Calculated properties

We ran r2SCAN on the (100) surface plane of tetragonal Al$_5$Co$_2$Hf [I4/mmm, tetragonal] (5.9 Å film) and found that its average nearest-neighbor distance is 2.469 Å, its film thickness t from the outermost nuclear positions is 4.044 Å and its smallest interatomic separation is 2.330 Å.
We ran HSE06 on B substituting for O in MgO2 [Pa-3] (3.12% B) and found that its theoretical largest spacing between adjacent energy levels near the Fermi level is 3.384 eV, its theoretical gap between the highest occupied and lowest unoccupied levels is 0.000 eV, its total spin magnetic moment of the cell is 1 μ_B and its largest local magnetic moment (spin contribution) is 0.132 μ_B. When MgO2 (Pa-3) is measured, the optical gap is 4.41 eV (nanostructure, UV-Vis absorption).
When tetragonal ordered YIn$_{0.2}$Al$_{0.8}$ [P4/mmm, tetragonal] is calculated with r2SCAN, the average volume per atom is 24.0 Å³/atom.
When a neutral Te-site vacancy (V$_\text{Te}$) (site 2 of 4) in tetragonal CdPb$_6$Te$_7$ [I4/mmm, tetragonal] (28-atom cell) is calculated with DD-PBE0, the theoretical gap between the highest occupied and lowest unoccupied levels is 0.079 eV.
We ran r²SCAN+D3(BJ) on a Nb dopant on a Sn site (Nb$_\text{Sn}$) (site 2 of 3) in monoclinic Sn$_3$HfS$_8$ [Pm, monoclinic] (1 in 6) (remark: doubtful) and found that its total spin magnetic moment of the cell is 0.333 μ_B and its largest local magnetic moment (spin contribution) is 0.195 μ_B.
We ran r2SCAN on the (100) surface plane of tetragonal Rh$_2$YAs$_2$ [P4/nmm, tetragonal] (6.2 Å film) and found that its E$_{vac}$ − E$_F$ is 4.22 eV.
When NbRh [P2/m] is calculated with mBEEF, the density of states N(E) averaged over approximately E$_F$ ± 0.4 eV is 0.934 states/eV per atom.
When Si substituting for Ru in RuB2 [Pmmn] (1 in 8) is calculated with TM (remark: doubtful: it includes the strain energy of another functional's geometry), the ΔE$_{sub}$ is 2.52 eV.